Calculated properties

Formula & Space group & System & experiment & Functional & Result \\
\hline
monoclinic ZrO2 & - & -1.5% biaxial strain parallel to (001) & unstrained ZrO2 (P21/c): volume 11.72 Å³/atom (diffraction) & rigid-ion Morse (force field) & V/N 12 Å³ per atom \\
Ru & Fm-3m & - & Ru (P63/mmc): bulk modulus 310.6 GPa (single crystal, 298 K, Reuss value from single-crystal elastic constants) & DFT-LDA & compression modulus 356 GPa \\